Simulation summary

Formula; Space group; Functional; Remark; Calculated energy band gap [eV]; experiment
OsK₂RbO₄; I-4m2, #119; HSE06; -; 1.76; -
TbTlS₂; R-3m, #166; GW (G0W0@r²SCAN); 4f levels left out; 2.63; -
BiTi₅; Cmmm, #65; r2SCAN; -; 0.00; -
Mn₂VTa₃; P4/mmm, #123; r2SCAN; -; 0.00; -
VYS₃; Pnma, #62; HSE06; -; 1.11; -
TcCs₃F₇; P4/mbm, #127; r2SCAN; -; 2.86; -
Rh₄Cu₃YO₁₂; Im-3, #204; r2SCAN; -; 0.06; -
SnNiOS; P-1, #2; r2SCAN; -; 0.54; -
TlV₃O₁₂Se₂; P6₃, #173; r²SCAN+rVV10; -; 2.80; -
C₂H₁₄Mn₂N₂O₁₀P₂; P1, #1; HSE06; -; 5.21; -
Cd₂OS; P3m1, #156; HSE06; -; 0.52; -
Eu₄AsSe₃; I4/mmm, #139; r²SCAN+rVV10; -; 0.00; -
WMoSe2S2; P-3m1; HSE06; -; 1.25; WMoSe2S2 (alloy, P63/mmc): optical gap = 1.74 eV (nanostructure, UV-Vis absorbance)
PtKGe₂; Cmcm, #63; r2SCAN; -; 0.00; -
La2Zn2Si3; Cmcm; r2SCAN; -; 0.00; -
NaV(NH3)O3; P63; HSE06; -; 5.40; -
KLiTeI6; P312; HSE06; -; 2.48; -
Sc₂CHF; P3m1, #156; HSE06; -; 1.94; -
Na3MnF6; P21/c; HSE06; -; 3.60; -
UAuCsS₃; Cmcm, #63; HSE06; -; 2.31; -
auric chloride; P2₁/c, #14; HSE06; -; 2.35; -
RbAgCeBr6; P-31c; HSE06; -; 1.86; -
Ra2SrOsO6; I4/m; HSE06; -; 1.11; -
Ga₂CdCl₄; Pbam, #55; HSE06; -; 3.40; -